{"formula": "Lu₄S₅O", "sg": "C2", "case": "(100) slab, thickness t = 14.7 Å", "xc": "GGA-PBEsol", "IP [eV]": 5.60}
{"formula": "CdZnSSe", "sg": "P3m1", "case": "(11-20) surface, 8.2 Å film", "xc": "GGA-PBE", "IP [eV]": 5.99}
{"formula": "HfSSe", "case": "neutral Hf vacancy in a sheet, 36-atom cell", "xc": "GGA-PBE", "remark": "doubtful", "IP [eV]": 6.11}
{"formula": "TeO2", "sg": "P43212", "case": "(001) surface, 7.4 Å film", "xc": "HSE", "IP [eV]": 6.96}
{"formula": "beta-Ge3N4", "sg": "P63/m", "case": "(0001) surface, 6.2 Å film", "xc": "HSE06@PBE", "IP [eV]": 7.05}
{"formula": "InScAl2O6", "sg": "P21/c", "case": "(001) surface, 10.3 Å film", "xc": "GGA-PBE", "IP [eV]": 6.91}
{"formula": "Ga3AlAs4", "sg": "R3m", "case": "(11-20) surface, 6.0 Å film", "xc": "DFT-LDA", "IP [eV]": 5.15}
{"formula": "α-elemental tin", "sg": "Fd3̄m", "case": "(001) slab, film thickness: 6.5 Å, termination: H", "xc": "GGA-PBEsol", "IP [eV]": 5.03}
{"formula": "monoclinic ZrO2", "sg": "P21/c", "case": "(001) surface, 10.4 Å film", "xc": "HSE06@PBE", "IP [eV]": 8.25}
{"formula": "B-Ta2O5", "sg": "C2/c", "case": "(001) surface, 5.4 Å film", "xc": "r²SCAN", "IP [eV]": 7.81}
{"formula": "α-platinum(IV) oxide", "sg": "P3̄m1", "case": "sheet, 2 monolayers", "xc": "r2SCAN+D3(BJ)", "IP [eV]": 7.27}
{"formula": "ordered SnPtS₃.₅Se₀.₅", "sg": "Cm", "case": "sheet, 1 layer thick", "xc": "PBE+D3(BJ)", "remark": "doubtful", "IP [eV]": 6.29}
{"formula": "ordered In₀.₅Ga₀.₂₅Al₀.₂₅As", "sg": "Cm", "case": "(010) slab, thickness t = 6.2 Å", "xc": "HSE06@PBE", "IP [eV]": 5.39}
{"formula": "Ca₄PAsI₂", "sg": "C2/m", "case": "(010) slab, thickness t = 6.5 Å", "xc": "DFT-LDA", "IP [eV]": 3.29}
{"formula": "Janus SnSSe", "sg": "P3m1", "case": "sheet, 2 monolayers", "xc": "r2SCAN+D3(BJ)", "remark": "doubtful", "IP [eV]": 6.17}
{"formula": "PbSnSSe", "sg": "R3m", "case": "(112̄0) slab, thickness t = 8.4 Å", "xc": "GGA-PBEsol", "IP [eV]": 4.55}
{"formula": "R-niobia", "case": "(110) slab, thickness t = 11.0 Å", "expt.": "Nb2O5 (phase not stated): ionisation energy 7.79 eV", "xc": "r²SCAN", "IP [eV]": 6.97}
{"formula": "ordered In₀.₅Al₀.₅Se", "case": "sheet", "xc": "r²SCAN", "IP [eV]": 5.53}
{"formula": "NaCl-type strontium sulphide", "case": "(110) slab, thickness t = 12.8 Å", "xc": "RPBE", "IP [eV]": 4.05}
{"formula": "beta-Sn3N4", "sg": "P63/m", "case": "(0001) surface, 8.7 Å film", "expt.": "Sn3N4 (Fd-3m): ionisation energy 5.9 eV (film)", "xc": "HSE", "IP [eV]": 6.40}
{"formula": "zinc-blende gallium(III) phosphide", "case": "(110) slab, thickness t = 15.6 Å", "expt.": "ionisation energy 6.01 eV ((110) face)", "xc": "HSE06@PBE", "IP [eV]": 5.73}
{"formula": "ordered Ga₀.₅Al₀.₅As₀.₅Sb₀.₅", "sg": "Cm", "case": "(010) slab, thickness t = 4.2 Å", "xc": "r²SCAN", "IP [eV]": 5.61}
{"formula": "ordered Sn₀.₅Ge₀.₅Se₁.₂₅S₀.₇₅", "case": "sheet", "xc": "PBE+D3+SOC", "remark": "doubtful", "IP [eV]": 6.01}
{"formula": "SnSb2S2Te2", "case": "sheet, under -0.5% of biaxial strain in its plane", "xc": "GGA-PBEsol", "remark": "doubtful", "IP [eV]": 4.47}